First-principles data

crystal & space group & system & functional & remark & result & measured \\
\hline
V2NaO5 & Pnma & - & r²SCAN & - & volume per atom 13 Å³/atom & V2NaO5 (Pmmn): volume 12.12 Å³/atom (diffraction) \\
Sc2SrAsS2 & P-3m1 & - & r²SCAN & - & shear modulus μ 54 GPa; Young's modulus 132 GPa & - \\
Ga4Nb2Ca & I4/mmm & - & r²SCAN & - & volume per atom 18 Å³/atom & - \\
VIrSr2O6(103) & I4/m & - & r2SCAN+U & may be polar & surface energy γ 1.2 J/m² & - \\
InScTlO2 & R-3m & - & r²SCAN & - & crystallographic density Dx 7.35 g/cc; energy relative to the most stable decomposition products 105 meV/atom; E_coh 4.97 eV atom⁻¹; electronic density of states at the Fermi level N(EF) 0.17 per eV per atom & - \\
hexagonal C40 titanium disilicide & - & - & GGA-PBEsol & - & magnetization M 0.0 μB/atom & - \\
inverse perovskite Ba3SiO & - & - & r2SCAN+rVV10 & - & heat of formation -1.4 eV atom⁻¹ & - \\
V7ScO19 & R-3 & - & DD-r2SCANH & - & Eg^dir − Eg (DD-r2SCANH) 0.10 eV & - \\
magnesium telluromolybdate (MgMoTeO6) & P21212 & neutral Te-site vacancy & r2SCAN+rVV10 & - & total magnetic moment change ΔM upon vacancy formation 2 μ_B & - \\
Te3SO12 & P-1 & - & r²SCAN & - & volume per atom 12 Å³/atom & - \\
TaAsO5 & Ama2 & - & r²SCAN & - & shear modulus μ 39 GPa; Young's modulus 90 GPa & - \\
Ga4Ni16Ta6Ge3 & I4/mmm & - & r²SCAN & - & shear modulus μ 103 GPa; Young's modulus 268 GPa & - \\
Hf2BN(01-18) & R-3m & - & r²SCAN & - & surface energy γ 1.9 J/m² & - \\
Ti3C2As & P-3m1 & - & r²SCAN & - & compression modulus 197 GPa & - \\
AlKTeSe & C2/c & - & r2SCAN+rVV10 & - & heat of formation -1.1 eV atom⁻¹ & - \\
Pd5TcTi2 & Pmmm & - & r²SCAN & - & shear modulus μ 89 GPa; Young's modulus 233 GPa & - \\
Zn3SrTe4 & I-42m & - & r²SCAN & - & magnetization M 0.0 μB/atom & - \\
NiLa2N(101) & Cmcm & spin-unpolarized & r²SCAN & - & surface energy γ 0.8 J/m² & - \\
In23MnAs8Se23Br & Cm & - & r2SCAN+rVV10 & the magnetic order is undecided & largest atom-resolved magnetic moment 4.22 μ_B; spontaneous magnetization 0.00 T; energy change from FM to the most stable non-FM ordering -1 meV per magnetic atom & - \\
ordered In1.5Ga0.5O3(12-32) & R-3 & - & r²SCAN & - & surface energy γ 1.4 J/m² & - \\
MnCr2GeC6Te2 & P3m1 & - & r²SCAN & - & volume per atom 17 Å³/atom & - \\
IrPt2RbSe6 & P63/mcm & - & r2SCAN+rVV10 & - & heat of formation -0.6 eV atom⁻¹ & - \\
TaCuO3 & R-3 & - & HSE06 & - & volume per atom 12 Å³/atom & - \\
Cs2LiAlAs2 & P-4m2 & (001) surface & r2SCAN+rVV10 & - & surface energy γ 0.1 J/m² & - \\